According to PBE, CoGe₂Ni in Pmc2₁ (-1% biaxial strain in the (100) plane) has an a-axis lattice constant of 3.476 angstrom, a b of 5.884 angstrom, a cell parameter along the c axis of 5.246 angstrom, a theoretical density of 8.137 g/cm³, an average distance from each atom to its closest neighbor of 2.339 angstrom and a d_min(Ni–first shell) of 2.344 angstrom. According to PBE, FeI₃O₉ in P6₃ (+1.6% uniaxial strain along [0001]) (remark: not the ground state) has an a-axis lattice constant of 9.302 angstrom, a cell parameter along the c axis of 5.496 angstrom, a theoretical density of 4.681 g/cm³, an average distance from each atom to its closest neighbor of 1.851 angstrom, a d_min(O–first shell) of 1.801 angstrom and a longest O bond length in the first coordination shell of 2.042 angstrom. Experiment gives unstrained FeI3O9 (phase not stated) a density of 4.8 g/cm³ (293 K). According to PBE+U, Co₂HfO₅ in Cmcm has an a-axis lattice constant of 3.701 angstrom, a b of 10.13 angstrom and a cell parameter along the c axis of 10.44 angstrom. According to r²SCAN, N₈Nb₅Ta₃ in P3m1 (-1.6% biaxial strain in the (0001) plane) has an a-axis lattice constant of 2.901 angstrom, a cell parameter along the c axis of 23.19 angstrom, a theoretical density of 11.00 g/cm³, an average distance from each atom to its closest neighbor of 2.212 angstrom, a d_min(Ta–first shell) of 2.208 angstrom and a longest Ta bond length in the first coordination shell of 2.217 angstrom. According to PBE, AgFSeSr in P4/nmm has an a-axis lattice constant of 4.205 angstrom, a cell parameter along the c axis of 9.373 angstrom, a theoretical density of 5.880 g/cm³ and an average distance from each atom to its closest neighbor of 2.659 angstrom. Measurements on it find a = 4.165 Å. According to PBEsol, BiS₂Tl in R-3m has an a-axis lattice constant of 4.085 angstrom, a cell parameter along the c axis of 21.70 angstrom, a theoretical density of 7.583 g/cm³ and an average distance from each atom to its closest neighbor of 2.904 angstrom. As measured, BiS2Tl (R-3m) has a = 4.15 Å (rhombohedral, hexagonal axes). According to PBEsol, Cu₂InO₄Sc in P2/m has an a-axis lattice constant of 5.664 angstrom, a b of 3.258 angstrom, a cell parameter along the c axis of 6.009 angstrom, a theoretical density of 5.521 g/cm³, an average distance from each atom to its closest neighbor of 1.902 angstrom and a cell angle beta (conventional cell) of 107.9 deg. At the LDA level, SrTaNb2O6 in Amm2 (-3% biaxial strain in the (100) plane) shows an a-axis lattice constant of 2.978 angstrom, a b of 11.27 angstrom, a cell parameter along the c axis of 7.070 angstrom, a theoretical density of 7.703 g/cm³, an average distance from each atom to its closest neighbor of 2.007 angstrom and a d_min(O–first shell) of 1.897 angstrom. According to PBEsol, Ba₂O₄Si in Pnma (at 6 GPa) has an a-axis lattice constant of 7.361 angstrom, a b of 5.611 angstrom, a cell parameter along the c axis of 9.917 angstrom, a theoretical density of 5.947 g/cm³ and an average distance from each atom to its closest neighbor of 1.910 angstrom. As measured, Ba2O4Si (Pnma) has a = 7.513, b = 5.772, c = 10.225 Å (diffraction, on the paper's own axes). As measured, Ba2O4Si (Pnma) at ambient pressure has a density of 5.4 g/cm³. According to PBEsol, BCLa in I4mm has an a-axis lattice constant of 3.976 angstrom, a cell parameter along the c axis of 6.812 angstrom, a theoretical density of 4.988 g/cm³ and an average distance from each atom to its closest neighbor of 1.805 angstrom. At the PBE level, B₄LiNa₇O₁₀ in P1 (-2% biaxial strain in the (001) plane) shows an a-axis lattice constant of 6.309 angstrom, a b of 6.393 angstrom, a cell parameter along the c axis of 6.829 angstrom, a theoretical density of 2.473 g/cm³, an average distance from each atom to its closest neighbor of 1.703 angstrom and a d_min(Li–first shell) of 1.995 angstrom. According to PBEsol, monoclinic GaInO₃ in C2/m (-1.5% biaxial strain in the (001) plane) has an a-axis lattice constant of 12.80 angstrom, a b of 3.184 angstrom, a cell parameter along the c axis of 6.087 angstrom, a theoretical density of 6.356 g/cm³, an average distance from each atom to its closest neighbor of 1.898 angstrom and a d_min(O–first shell) of 1.828 angstrom.